First-principles data

[r2SCAN+U] NbV3O8 (Cm): net magnetic moment μ = 0.33 μB/atom
[HSE] Na3Y(CO3)3 (Ama2): net magnetic moment μ = 0.00 μB/atom
[r2SCAN+rVV10] manganese sulfide (P-3m1, no. 164): net magnetic moment μ = 0.00 μB/atom
[rev-vdW-DF2] MgPd3S6 (C2/m): net magnetic moment μ = 0.00 μB/atom
[GGA-PBE] LaYAl2O6 (Pmn21, no. 31): net magnetic moment μ = 0.00 μB/atom
[r²SCAN] Eu2O2Se (P-3m1, no. 164): net magnetic moment μ = 2.40 μB/atom
[r2SCAN+rVV10] BiBeCl5 (C2/c, no. 15): net magnetic moment μ = 0.00 μB/atom
[HSE] K3Cu2F7 (Immm, no. 71): net magnetic moment μ = 0.00 μB/atom
[r2SCAN+U] MgFeTi4O10 (Amm2, no. 38): net magnetic moment μ = 0.00 μB/atom
[GGA-PBE] Cs2KGdH6 (Fm-3m): net magnetic moment μ = 0.70 μB/atom
[r2SCAN+rVV10] RbYSe2 (R-3m, no. 166): net magnetic moment μ = 0.00 μB/atom
[r2SCANh] LiCaP7 (P212121, no. 19): net magnetic moment μ = 0.00 μB/atom
[r²SCAN] Na3NbS4 (P-43m, no. 215): net magnetic moment μ = 0.00 μB/atom
[r2SCAN+D3] Se (R-3): net magnetic moment μ = 0.00 μB/atom
[r²SCAN] BaLaScO4 (Cmcm, no. 63): net magnetic moment μ = 0.00 μB/atom
[r2SCAN+rVV10] rubidium cyanate (Cm, no. 8): net magnetic moment μ = 0.00 μB/atom
[r²SCAN] barium zinc tungstate (P63mc, no. 186): net magnetic moment μ = 0.00 μB/atom
[r2SCAN+rVV10] CaKrCl2 (R-3m, no. 166): net magnetic moment μ = 0.00 μB/atom
[r²SCAN] LiCeMgHg (F-43m, no. 216): net magnetic moment μ = 0.00 μB/atom
[r2SCAN+rVV10] CrOF (Pmn21): net magnetic moment μ = 0.00 μB/atom
[r²SCAN] BaMnSbAs (P4/nmm, no. 129): net magnetic moment μ = 0.00 μB/atom
[GGA-PBE] Rb2OsO5 (I4mm): net magnetic moment μ = 0.00 μB/atom
[GGA-PBE] sodium hexafluoroscandate (P21/c, no. 14): net magnetic moment μ = 0.00 μB/atom
[r²SCAN] K4Mn3H2S6 (C2, no. 5): net magnetic moment μ = 0.33 μB/atom
[r2SCAN+rVV10] ZrSeS2 (Pm, no. 6): net magnetic moment μ = 0.00 μB/atom
[r²SCAN] ZrOs2B (Pm-3m, no. 221): net magnetic moment μ = 0.00 μB/atom
[GGA-PBE] ZrW8Al (P4/m): net magnetic moment μ = 0.00 μB/atom
[GGA-PBE] K2CaHfTe4 (P2/m): net magnetic moment μ = 0.00 μB/atom
[r²SCAN] AcCuNb2O7 (P2/m): net magnetic moment μ = 0.00 μB/atom
[r2SCAN+rVV10] CrSb2 (Pnnm): net magnetic moment μ = 0.00 μB/atom [experiment: CrSb2 (I4/mcm): saturation moment per atom 0.4 μB (saturation moment)]
[r²SCAN] BaLaMgRuO6 (R3, no. 146): net magnetic moment μ = 0.00 μB/atom
[r2SCAN+rVV10] Cs2PdBrF3 (Amm2, no. 38): net magnetic moment μ = 0.00 μB/atom